Calculated properties

| Formula | Symmetry | Case | Functional | Remark | Result | measured |
|---|---|---|---|---|---|---|
| Li4TiO4 | Cmcm | +4.5% shear strain between [001] and [010] | PBEsol | - | mean nearest-neighbour (NN) spacing 1.878 Å; min. O–1NN distance 1.823 Å; largest O–ligand distance in the first coordination shell 2.142 Å | - |
| Re₂Co₂O₇ | R3̄m | - | PBE+U | - | atomic volume 12 Å3/atom | - |
| AlRu₂Ti | P4/mmm | - | r²SCAN | - | average DOS within approximately ±0.2 eV of the Fermi level 0.587 states/eV per atom; Fermi velocity averaged over the Fermi surface 4.013 10⁵ m/s | - |
| ScInN2 | I41/amd | - | SevenNet-0+D3(BJ) (machine-learned potential) | - | bulk modulus 183 GPa | - |
| CuPt-ordered In2PAs | R3m | +1% uniaxial strain along [0001] | GFN1-xTB (tight binding) | without LO-TO splitting | highest optical phonon frequency at Γ 325 cm^-1 | - |
| GaB₅N₃P₃ | Amm2 | at 1.5 GPa | GFN1-xTB (tight binding) | - | atomic volume 13 Å3/atom | - |
| K2SrH2Br2 | P4/mmm | at 2 GPa | PET-OMat-S+D3(BJ) (machine-learned potential) | - | atomic volume 28 Å3/atom | - |
| monoclinic KO3Cl | P21/m | - | RPBE | without LO-TO splitting | highest optical phonon frequency at Γ 929 cm^-1 | highest zone-centre phonon 982 cm⁻¹ (Raman) |
| MoWGeSi₃ | Amm2 | - | SCAN | - | theoretical energy band gap 0.0 eV | - |
| PbCdSeTe | R3m | at 4.5 GPa | WC | - | theoretical energy band gap 0.0 eV | - |
| FePt2Ni9 | Cmmm | - | SevenNet-0 (machine-learned potential) | - | ΔHf 0.0 eV/atom | - |
| ordered HgS₀.₅Te₀.₅ | P4̄m2 | -1% biaxial strain in the (001) plane | PBE | - | strain-induced change in total energy 0.787 meV per atom; average in-plane stress (tensile positive) -0.399 GPa | - |
| PtNi | R3̄m | spins alternating (11-20) planes | PBE | doubtful | average DOS within approximately ±0.4 eV of the Fermi level 1.817 states/eV per atom | - |
| PdCo₃GeSi₃ | R3 | - | PBE | - | lattice parameter along the a axis 6.449 Å; length of lattice vector c 8.088 Å; density 7.526 g/cm3; mean nearest-neighbour (NN) spacing 2.358 Å; min. Si–1NN distance 2.337 Å; largest Si–ligand distance in the first coordination shell 2.989 Å | - |
| ordered Sn₀.₇₅Si₀.₂₅O₂ | C2 | - | r²SCAN | - | theoretical smallest direct gap 2.703 eV | - |
| Cu₂Ir | P3̄m1 | -1.5% biaxial strain in the (0001) plane | PBE | - | strain perpendicular to the (0001) plane 1.122 % | - |
| IrNb₃ | Pm3̄n | - | LDA | doubtful: the k-mesh, or the interpolation on it, may be too coarse | average DOS within approximately ±0.2 eV of the Fermi level 0.671 states/eV per atom | - |
| calcium ruthenium trioxide | I4/mcm | - | PBE | - | atomic volume 12 Å3/atom | CaRuO3 (Pnma): volume 11.29 Å³/atom (diffraction) |
| Ag5PS4 | Cmc21 | - | MACE-MPA-0 (machine-learned potential) | - | ΔHf -0.1 eV/atom | - |
| Ti₅HfC₂N₂ | C2 | - | vdW-DF2 | - | atomic volume 13 Å3/atom | - |
| ordered AlSb₀.₇₅As₀.₂₅ | P4̄3m | - | PBE | - | effective mass of electrons 0.17 m0 | - |
| Li₅NCl₂ | R3̄m | -0.75% uniaxial strain along [1-100] | r²SCAN | - | mean lateral strain ε_lat 0.150 % | - |
| ordered ZnSe₀.₇₅Te₀.₂₅ | Cm | +2% uniaxial strain along [010] | PBE | - | atomic volume 25 Å3/atom | - |
| VTiTa₂Si₄ | P2/m | - | PBEsol | - | atomic volume 16 Å3/atom | - |
| AsCuS₂ | P3m1 | - | PET-OMAD-S (machine-learned potential) | - | ΔHf -0.2 eV/atom | - |
| niobium arsenide | I4₁md | - | PET-MAD-S 1.6 (machine-learned potential) | - | atomic volume 18 Å3/atom | volume 17.39 Å³/atom (diffraction) |
| La5Os3CoO16 | P-1 | - | PBE+U | - | lattice parameter along the a axis 5.691 Å; b lattice parameter 5.697 Å; length of lattice vector c 10.15 Å | - |
| gallium nitride | - | at 16 GPa | PBEsol | - | lattice parameter along the a axis 3.105 Å; length of lattice vector c 5.062 Å; density 6.580 g/cm3; mean nearest-neighbour (NN) spacing 1.899 Å; min. Ga–1NN distance 1.899 Å; largest Ga–ligand distance in the first coordination shell 1.905 Å | GaN (P63mc) at ambient pressure: a = 3.18, c = 5.16 Å; GaN (wurtzite, P63mc) at ambient pressure: density 6.09 g/cm³ (300 K) |
| Ru₂BiKO₆ | Imm2 | -4.5% uniaxial strain along [001] | r²SCAN | - | atomic volume 12 Å3/atom | - |
| orthorhombic silver(II) fluoride | - | -3% uniaxial strain along [100], other dimensions held | rev-vdW-DF2 | - | average DOS within approximately ±0.4 eV of the Fermi level 0.596 states/eV per atom; strain-induced change in total energy 4.057 meV per atom; axial stress under uniaxial loading (tensile positive) -2.397 GPa | - |
| PtTiSi₂ | P4/mmm | on the lattice of TiNiSi2 | MACE-MPA-0 (machine-learned potential) | - | single-crystal elastic constant C44 91.14 GPa; ν (Hill average) 0.406; longitudinal sound speed in the polycrystalline material 6.953 km/s; isotropic aggregate VS 2.762 km/s; Debye temperature derived from elastic moduli 401.1 K | - |
| NbSnSe2Te2 | P2/m | -1.5% biaxial strain in the (001) plane | rev-vdW-DF2 | - | average DOS within approximately ±0.2 eV of the Fermi level 0.468 states/eV per atom; strain-induced change in total energy 2.772 meV per atom; average in-plane stress (tensile positive) -1.081 GPa | - |